Computed values

## Sr₂Bi₃ (space group C2/m)
DFT-PBEsol results
volume: 34 Å³ per atom
lab value: Sr2Bi3 (Pnna): volume 35.03 Å³/atom (diffraction)

## GeSiC (space group Imm2), -3% uniaxial strain along [100]
GFN1-xTB (tight binding) results
volume: 15 Å³ per atom

## ordered AgIn₀.₅Ga₀.₅ (space group P4/mmm)
DFT (LDA) results
volume: 18 Å³ per atom

## ZrPd₃ (space group I4/mmm)
DFT-r2SCAN results
volume: 16 Å³ per atom
lab value: ZrPd3 (P63/mmc): volume 15.74 Å³/atom (diffraction)

## Ba₂Nb₂O₇ (space group C2/m), pressure: 12 GPa
SevenNet-l3i5 (machine-learned potential) results
volume: 15 Å³ per atom

## ZrSnS₃Se (space group C2/m)
DFT-HSE06 results
volume: 25 Å³ per atom

## L12 Cu3Al (space group Pm-3m)
DFT-r2SCAN results
volume: 12 Å³ per atom

## Ba₄BiSbO₈ (space group Cmmm)
BEEF-vdW results
volume: 18 Å³ per atom

## HfW₂Si₆ (space group C222)
DFT-r2SCAN results
volume: 14 Å³ per atom

## LiSr2CuO4 (space group P4/mmm)
DFT-r2SCAN results
volume: 13 Å³ per atom

## In₇NP₃As₃ (space group R3m)
GFN1-xTB (tight binding) results
volume: 26 Å³ per atom

## Se₂Te (space group C2)
r²SCAN+D3(BJ) results
remark: doubtful: it relaxed to a cell whose proportions differ from the given one's by over 8%
volume: 29 Å³ per atom